First-principles data

ordered PbZr$_{0.5}$Ti$_{0.5}$O$_3$ (No. 25), neutral vacant oxygen site (next to 2 Zr), 30-atom simulation cell, with respect to the elemental phases | DFT-r2SCAN (remark: doubtful: it includes the strain energy of another functional's geometry) | formation energy: 5.5 eV
CrGeTe2 (Pnnm), (001) surface, 8.2 Å film | DFT-PBE | work function: 4.4 eV
LaGdPt2Bi2 (P-4m2) | DFT-r2SCAN | highest zone-centre vibration of the computed cell: 150.3 cm⁻¹ | largest spin moment on one atom: 7.048 μB | energy of mixing from GdPtBi and LaPtBi in the F-43m structure: 7.174 meV/atom
cesium hexaiodostannate (111) surface (No. 225), slab thickness = 13.9 Å | DFT-PBE | surface energy: 0.0 J/m2
silver subfluoride (Ag$_2$F), sodium substitutional on silver, dopant: Na, 25% | r2SCAN+D3(BJ) | density of states within about 0.4 eV of the Fermi level: 0.110 states/eV per atom
CSi3 (P2/m) | GFN1-xTB (tight binding) | volume: 16 Å³/atom
GdNi$_5$ (No. 191) | MACE-MPA-0 (machine-learned potential) | volume: 14 Å³/atom [measured: volume 13.79 Å³/atom (diffraction)]
HfTe2 (P-3m1), sheet, 1 layer | PBE+D3(BJ) | mean distance to the nearest neighbour: 2.880 Å | height between the outermost atoms: 3.583 Å | lattice constant a: 3.905 Å